DFT results

## Sc2Au4Cd3 (P-3m1)
PBEsol results
mean atomic volume: 19 Å³/atom

## monoclinic C10F8 (#14), at p = 1 GPa
PET-OMat-S+D3(BJ) (machine-learned potential) results
remark: doubtful: it relaxed to a cell whose proportions differ from the given one's by over 8%
mean atomic volume: 12 Å³/atom
observed: C10F8 (P21/c) at ambient pressure: volume 11.76 Å³/atom (100 K, diffraction)

## monoclinic FeInO8Ta2 (#8)
HSE06 results
mean atomic volume: 14 Å³/atom

## rhombohedral AlIn4Sb5 (#166)
PET-MAD-S 1.6 (machine-learned potential) results
mean atomic volume: 27 Å³/atom